Calculated properties

cubic B1 Li2 Pd3 in P4332, No. 212 by revPBE -> v_L 4.61 km/s, S-wave velocity V_S 2.04 km/s, θ_Debye 285 K; vs expt.: Debye temperature = 228 K (from the heat capacity)
orthorhombic Na1 O6 Sc1 Se2 in Pnma, No. 62 by revPBE+D3 -> formation enthalpy -1.70 eV per atom
L12 uranium trialuminide by r²SCAN -> volume per atom 19.7 Å³/atom; vs expt.: volume = 19.23 Å³/atom (diffraction)
D-type dierbium trisulfide by MS2 (remark: 4f levels left out) -> computed band-gap energy 1.68 eV; vs expt.: band gap = 2.58 eV (monoclinic, single crystal)
Magnéli phase purple tungsten oxide by HSE06+D3 -> cell parameter a 13.968 Å, cell length b 3.759 Å, c-axis lattice parameter 17.606 Å, unit-cell angle β 110.54 degrees; vs expt.: a = 18.334, b = 3.786, c = 14.044 Å (diffraction structure determination, on the paper's own axes)
ilmenite-type magnesium titanium trioxide by MACE-MPA-0 (a learned potential that was trained on PBE), at its own relaxed structure and not DFT's -> volume per atom 10.6 Å³/atom; vs expt.: volume = 10.25 Å³/atom (diffraction)
CuCrO2 in R-3m by optB86b-vdW -> formation enthalpy -1.56 eV per atom; vs expt.: formation enthalpy = -670.8 kJ/mol, or -1.738 eV/atom (delafossite 3R, powder, 298 K, third-law analysis of literature emf data with measured heat capacity)
α-manganous sulfate by vdW-DF-cx -> m_spin(Mn) 4.11 μ_B; vs expt.: ordered moment = 4.8 μB (for Mn, 4.2 K, neutron powder diffraction)
chalcopyrite silver thioaluminate by revPBE -> formation enthalpy -0.73 eV per atom
Mn3Sn in P63/mmc by optB86b-vdW -> v_L 4.83 km/s, S-wave velocity V_S 2.56 km/s, θ_Debye 349 K
monoclinic In1 K1 S2 in C2/c, No. 15 by GGA-PBEsol -> cell parameter a 10.986 Å, cell length b 10.985 Å, c-axis lattice parameter 14.968 Å, unit-cell angle β 100.62 degrees
zircon lutetium vanadate by LAK -> cell parameter a 7.061 Å, c-axis lattice parameter 6.263 Å; vs expt.: a = 7.024, c = 6.232 Å (zircon type)